Calculated properties

Compound & Space group & System & Theory & Remark & Calculated electronic band gap [eV] & measured \\
\hline
Mg2LuTaO6 & R3 & - & HSEsol & - & 6.03 & - \\
KNaPH & P3m1 & - & DFT-PBEsol & - & 1.13 & - \\
AuCu2GaS4 & I-42m & under biaxial strain of -2% in the (001) plane & DFT-r2SCAN & - & 0.00 & - \\
NiMoO3 & R-3 & - & DFT-PBEsol & - & 0.00 & - \\
PbTiO3 & Amm2 & - & DFT-HSE06 & - & 3.13 & - \\
HgGaBr4 & P-1 & under biaxial strain of +4.5% in the (001) plane & evGW0@PBEsol & - & 4.48 & - \\
Sc3Cu3SeS5 & P31m & - & DFT-HSE06 & - & 1.94 & - \\
Yb4Bi2O & I4/mmm & - & PBE0 & 4f levels left out & 1.69 & - \\
wurtzite ZnTe & P63mc & - & DFT-HSE06 & - & 2.29 & ZnTe (P63mc): band gap 2.3 eV (nanostructure, micro-photoluminescence of single nanowires at room temperature) \\
SnGe4Se5 & C2/m & +1% uniaxial strain along [100] & DFT (LDA) & - & 0.00 & - \\
ordered Cs0.75Na0.25Te & Immm & +1.6% axial strain along [001] at fixed cross-section & DFT-HSE06 & - & 1.08 & - \\
MoMnFeZn & F-43m & under biaxial strain of -3% in the (001) plane & DFT-PBEsol & - & 0.00 & - \\
SnPt2S2Se4 & P3m1 & -0.75% uniaxial strain along [0001] & HSE06+D3(BJ) & - & 0.00 & - \\
double perovskite Ba2MgUO6 & - & - & DFT-r2SCAN & - & 2.31 & - \\
Ag2ZnGeS4 & I-42m & - & HSEsol & - & 1.62 & band gap 2.5 eV (tetragonal) \\
rhombohedral BiFeO3 & R3c & +3.6% shear strain between [0001] and [11-20] & DFT-r2SCAN & - & 1.92 & - \\